Computed values

SnSiO4 (C2221), neutral Sn vacancy, 24-atom cell, from the pure elements | PBE (remark: doubtful: the cell isn't fully relaxed) | E_f 10.88 eV
Fe2CeSi2 (No. 139) | PBE | electronic DOS in a window of about ±0.2 eV centered on the Fermi energy 1.303 states/eV per atom
nickel monosilicide, (001) slab, thickness t ≈ 14 Å | PBEsol | WF 4.48 eV
MoPBr (No. 186) | PBE+D3(BJ) (remark: doubtful) | elastic stiffness c44 33.55 GPa | Hill-averaged Poisson ratio 0.212
Pb2Si3C5 (100) surface (No. 5), t_film = 15.0 Å | LDA (remark: doubtful: it includes the strain energy of another functional's geometry) | surface energy per unit area 1.78 J/m2
corundum (alumina), (0001) surface, t_film = 8.7 Å | PBEsol | conduction band minimum below the vacuum level 1.81 eV [experimental value: Al2O3 (phase not stated): electron affinity 1 eV]
PtAs2 (Pa-3) | PBE | average volume per atom 18.7 Å^3/atom [experimental value: volume 17.70 Å³/atom (diffraction)]
diamond cubic silicon (001) surface (No. 227), slab thickness 10.9 Å, H-passivated | HSE06 | theoretical minimum direct band gap 1.852 eV [experimental value: bulk Si (Fd-3m): smallest direct gap 3.5 eV (single crystal, approximate)]
NbBiC2 (No. 160), freestanding sheet, 1-layer slab | PBE | theoretical minimum direct band gap 1.727 eV
MoNbSSe3 (No. 156) | PBE+D2 | electronic DOS in a window of about ±0.4 eV centered on the Fermi energy 0.388 states/eV per atom
FeSbO4, (110) film, about 7 Å thick (on the ordered crystal's own axes), with Se for the outermost O | PBE (remark: doubtful) | magnetic moment 0.61 μB per atom
MoVN2 (11-20) surface (No. 187), t_film = 4.2 Å | PET-MAD-S 1.6 (machine-learned potential) | surface energy per unit area 3.03 J/m2
FeLaSi (100) surface (No. 129), t_film = 10.1 Å | PBEsol (remark: doubtful) | electronic DOS in a window of about ±0.2 eV centered on the Fermi energy 1.221 states/eV per atom
ordered Ba0.5Sr0.5F2 (No. 166) | PBE | GH 25.94 GPa | Young's modulus (Voigt–Reuss–Hill average) 67.77 GPa | elastic stiffness c11 89.90 GPa | elastic stiffness c12 42.37 GPa | elastic stiffness c13 41.63 GPa
calcium cyanamide (11-20) surface (No. 166), t_film = 7.4 Å | HSE06@PBE | theoretical minimum direct band gap 4.257 eV
Ir2CeSi2 (100) surface (No. 139), t_film = 4.1 Å | PBEsol | electronic DOS in a window of about ±0.2 eV centered on the Fermi energy 1.583 states/eV per atom
PdAl2 (Fm-3m), (111) surface, 13.7 Å film | PBEsol | electronic DOS in a window of about ±0.2 eV centered on the Fermi energy 0.408 states/eV per atom
cubic aluminum arsenide (110) surface, t_film = 8.0 Å | WC | conduction band minimum below the vacuum level 4.24 eV [experimental value: AlAs (F-43m): electron affinity 3.5 eV (approximate value)]
LiNa5F6 (No. 164), neutral Li interstitial (Li(i)), 36-site supercell | PBE (remark: doubtful) | total magnetic moment per cell 0.401 μ_B | max. atomic spin moment ms 0.008 μ_B
IrCoCdSi (P4mm), (110) surface, 4.0 Å film | r2SCAN (remark: doubtful: it includes the strain energy of another functional's geometry) | surface energy per unit area 1.56 J/m2
Ta3Hf2C5 (No. 71), neutral Ta on the Hf site (TaHf), 30-site supercell | PBE | electronic DOS in a window of about ±0.4 eV centered on the Fermi energy 0.273 states/eV per atom
GeSb2Se2Te2 (No. 166), Bi-on-Se substitution (BiSe), 1 out of 8 | PET-MAD-S 1.6 (machine-learned potential) (remark: doubtful: it relaxed to a cell whose proportions differ from the given one's by over 8%) | ΔE_sub 0.17 eV
Hg2Mg (No. 12) | MACE-MPA-0 (machine-learned potential) (remark: doubtful: it relaxed to a cell whose proportions differ from the given one's by over 8%) | E_f -0.13 eV per atom [experimental value: Hg2Mg (I4/mmm): formation enthalpy -60.5 kJ/mol (298 K, Knudsen effusion mass spectrometry)]
Ge4H, freestanding sheet, Br substitution at the outermost H sites | optB88-vdW (remark: doubtful) | WF 5.57 eV
NiCoFe (No. 156) | PET-OMat-S (machine-learned potential) | bulk modulus K 187 GPa [experimental value: NiCoFe (alloy, Fm-3m): bulk modulus 177 GPa (from single-crystal sound velocities)]
Mo2WSi6, (001) slab, ~10 Å thick ({100} of the parent tetragonal lattice), outermost Mo replaced by Ta | AM05 | WF 4.59 eV
zinc tin antimonide (110) surface (No. 122), t_film = 8.9 Å | PET-OMat-S (machine-learned potential) | surface energy per unit area 0.43 J/m2
Cd2AsCl (P3m1), (11-20) surface, 4.5 Å film | HSE06 | conduction band minimum below the vacuum level 3.42 eV
δ′-dititanium nitride (100) surface, t_film = 4.1 Å | r2SCAN | electronic DOS in a window of about ±0.2 eV centered on the Fermi energy 0.492 states/eV per atom
GaAl2AsSb2 (Imm2), (100) surface, 8.5 Å film | PBEsol | theoretical minimum direct band gap 1.000 eV
cobalt chloride (No. 12), neutral vacant Co site (VCo), 36-site supercell | rVV10 | total magnetic moment per cell 4.929 μ_B | max. atomic spin moment ms 2.507 μ_B
Al2Se2ClBr (No. 25), with -1.2% equibiaxial strain parallel to (001) in the ordered crystal's frame | PBE0@PBE | theoretical widest band gap in the vicinity of the Fermi level 2.541 eV | theoretical energy of the lowest unoccupied state relative to the highest occupied state 2.541 eV